{"formula": "Ta2Co3Ru", "sg": "R-3m, #166", "xc": "GGA-PBEsol", "mean atomic volume [Å³/atom]": 12.9}
{"formula": "Ba3SrSeTe3", "sg": "Amm2, #38", "xc": "PET-OMAD-S (machine-learned potential)", "mean atomic volume [Å³/atom]": 38.8}
{"formula": "MgCu2I4", "sg": "I-42m, #121", "xc": "GFN1-xTB (tight binding)", "mean atomic volume [Å³/atom]": 33.0}
{"formula": "Hg2Zn2SeTe3", "sg": "P3m1", "xc": "PET-OMAD-S (machine-learned potential)", "mean atomic volume [Å³/atom]": 29.8}
{"formula": "BaZnGa", "sg": "Pnma, #62", "xc": "PET-MAD-S 1.6 (machine-learned potential)", "mean atomic volume [Å³/atom]": 25.5}
{"formula": "SrMgBiI", "sg": "R-3m, #166", "xc": "LDA", "mean atomic volume [Å³/atom]": 34.9}
{"formula": "InGa2AlAs4", "sg": "I-4", "xc": "GGA-PBEsol", "mean atomic volume [Å³/atom]": 24.0}
{"formula": "LaAg", "sg": "Pnma, #62", "observed": "LaAg (Pm-3m): volume 26.58 Å³/atom (diffraction)", "xc": "SevenNet-l3i5 (machine-learned potential)", "mean atomic volume [Å³/atom]": 29.3}
{"formula": "Ta6SnAu", "sg": "Pm-3, #200", "xc": "PET-MAD-S 1.6 (machine-learned potential)", "mean atomic volume [Å³/atom]": 18.0}
{"formula": "Ca5PdAg4", "sg": "P4/mmm, #123", "xc": "PET-OMat-S (machine-learned potential)", "mean atomic volume [Å³/atom]": 25.0}
{"formula": "PdAu2In6", "sg": "Immm, #71", "xc": "r²SCAN", "mean atomic volume [Å³/atom]": 23.0}
{"formula": "PbCd3S4", "sg": "Cm", "xc": "r²SCAN", "mean atomic volume [Å³/atom]": 26.1}
{"formula": "Pt4Cu", "sg": "R-3m, #166", "xc": "r²SCAN", "mean atomic volume [Å³/atom]": 14.7}
{"formula": "Mg2Hf2SbAs", "sg": "Cmcm, #63", "xc": "r²SCAN", "mean atomic volume [Å³/atom]": 21.6}
{"formula": "MgZnSnHgTe4", "sg": "C2, #5", "xc": "GGA-PBEsol", "mean atomic volume [Å³/atom]": 34.9}
{"formula": "Mg2Sc3Zr", "sg": "P4/mmm, #123", "xc": "vdW-DF-C09", "mean atomic volume [Å³/atom]": 22.9}